Calculated properties

YLuZn₂P₂O₂ (P2/m) by BEEF-vdW => calculated smallest direct gap 1.295 eV
CaC₂-III by DFT-r2SCAN => calculated smallest direct gap 3.114 eV
Mg₄SnTe₅ (Imm2) by DFT-HSE06 => calculated smallest direct gap 2.015 eV
C₅H₃Br₂N (Fmm2) by BEEF-vdW => calculated smallest direct gap 3.803 eV
SrCdF₄ (I4₁/a), fixed SrZnF₄ cell by DFT-HSE06 => calculated smallest direct gap 6.535 eV
AgSc4AlSe8 (P-42m), +2.4% uniaxial strain along [100], other dimensions held by DFT-r2SCAN => calculated smallest direct gap 1.950 eV
ordered Cd₀.₂₅Zn₀.₇₅O (R-3m), +2% (0001) biaxial strain by DFT-r2SCAN => calculated smallest direct gap 0.866 eV [observed: Cd0.25Zn0.75O (alloy, P63mc): band gap = 2.46 eV (film, near-band-edge luminescence)]
CSe₂ (P4₂/mnm) by r2SCAN0 => calculated smallest direct gap 4.162 eV
ordered Cd₀.₆Zn₀.₄Se₀.₂Te₀.₁S₀.₇ (Pm) by DFT-r2SCAN => calculated smallest direct gap 0.593 eV
CaAsS3 (R-3), on the lattice of CaPS3 by HLE17 => calculated smallest direct gap 2.544 eV
PdGeS₂Se (C2/m), +0.75% (010) biaxial strain by revTPSS => calculated smallest direct gap 1.399 eV
NaClF (I4/mmm), +1.6% (110) biaxial strain by SCAN => calculated smallest direct gap 2.562 eV
AsCl₅ (C2/m) by rev-vdW-DF2 => calculated smallest direct gap 0.837 eV
Rb₅CuAs₂ (R-3m), fixed Cs₅CuAs₂ cell by DFT-r2SCAN => calculated smallest direct gap 0.675 eV
KAlTe₂ (P4₂/m), +3% (001) biaxial strain by M08-SO => calculated smallest direct gap 4.783 eV
CaHfPb2O6 (P4mm) by GW (G0W0@PBE) => calculated smallest direct gap 2.203 eV
nevskite (BiSe) by HSE06+D3(BJ) (remark: doubtful: the k-points may have missed a band edge, or a crossing of bands) => calculated smallest direct gap 0.162 eV
NaLaTi2O6 (P4/mmm), -0.8% uniaxial strain along [110] by HSEsol => calculated smallest direct gap 3.623 eV
ordered CaHf₀.₅Ti₀.₅O₃ (I4/m), uniaxial strain ε = +0.8% along [100] by DFT-r2SCAN => calculated smallest direct gap 3.409 eV
N (R-3c), +2.4% shear strain between [1-100] and [11-20] by DD-RSH-CAM => calculated smallest direct gap 15.00 eV [observed: N2 (Pa-3): optical gap = 8.5 eV (film, 6 K, VUV absorption)]
tetragonal zircon BiVO4 (I41/amd) by DFT-HSE06 => calculated smallest direct gap 3.731 eV, hole mass (harmonic mean over directions) 0.737 m_e
ordered Cd₀.₅Zn₀.₅Se₀.₈₇₅Te₀.₁₂₅ (P3m1) by GW (G0W0@r2SCAN) => calculated smallest direct gap 0.866 eV
BaSrTl4Se4 (P2/m), on the lattice of BaSrTl4S4 by DFT-r2SCAN => calculated smallest direct gap 1.639 eV
Zn3V2O8 (R-3m), +2% biaxial strain in the (0001) plane by RS-DDH => calculated smallest direct gap 5.356 eV [observed: unstrained Zn3V2O8 (Cmce): band gap = 2.96 eV (powder, UV-vis absorption edge with integrating sphere)]
CuZnAs (P63mc), -4.5% biaxial strain in the (11-20) plane by DFT-HSE06 (remark: doubtful) => calculated smallest direct gap 0.574 eV
Ni2In-type SrF₂, at a pressure of 6 GPa by DFT-PBEsol => calculated smallest direct gap 6.438 eV
MgZrO₃ (R-3c) by DFT-HSE06 => calculated smallest direct gap 5.795 eV
BaMgAg₂Nb₂O₈ (P-3), fixed BaMgAg₂As₂O₈ cell by B1WC => calculated smallest direct gap 4.417 eV
2H-LiTaS₂ by DFT-PBEsol => calculated smallest direct gap 1.673 eV
ordered GaP₀.₄As₀.₄Sb₀.₂ (R3m) by rSCAN (remark: doubtful: the gap is so narrow that the bands may be crossed or inverted) => calculated smallest direct gap 0.074 eV
SrCaV₂O₇ (C2) by r2SCAN+D3(BJ)-ATM => calculated smallest direct gap 3.869 eV
rhombohedral AgBiSe₂ (R-3m), at a pressure of 1.5 GPa by DFT-r2SCAN => calculated smallest direct gap 1.178 eV